- B4N3P (space group No. 25): GFN1-xTB (tight binding) calculated band gap Eg 0.49 eV
- Al2In (space group No. 139), P = 4 GPa: DFT (LDA) calculated band gap Eg 0.00 eV
- GeSi (space group No. 8), ε_biax = +3.6% in the (001) plane: DFT-PBE (remark: doubtful: so small a gap may close between the k-points) calculated band gap Eg 0.05 eV [measured: Si0.5Ge0.5 (alloy, amorphous): optical gap 1.43 eV (film, hydrogenated a-Si,Ge:H, about 50 at.% Ge, magnetron sputtered, Tauc plot)]
- As2FeGaO6 (space group No. 146), at the lattice parameters of Sb2FeGaO6: PBE+U calculated band gap Eg 1.72 eV
- InAlN2 (space group P3m1), +1.5% uniaxial strain along [0001]: WC calculated band gap Eg 0.86 eV [measured: Al0.5In0.5N (alloy, wurtzite, P63mc): optical gap 2.56 eV (film, sputtered on sapphire, degenerate n-type 10^20-10^21 cm-3, Burstein-Moss shifted)]
- AlAsInP (space group No. 160): HSE06@PBE calculated band gap Eg 1.51 eV
- IrLaP (space group No. 109), ε_biax = -0.75% in the (110) plane: DFT-PBEsol calculated band gap Eg 0.00 eV [measured: unstrained IrLaP (I41md): band gap 0 eV (a metal, no gap)]
- Mn3Pt (space group No. 115), ε_biax = -2.25% in the (001) plane: DFT-PBEsol calculated band gap Eg 0.00 eV [measured: unstrained Mn3Pt (cubic L1_2, Pm-3m): band gap 0 eV (metallic, no gap)]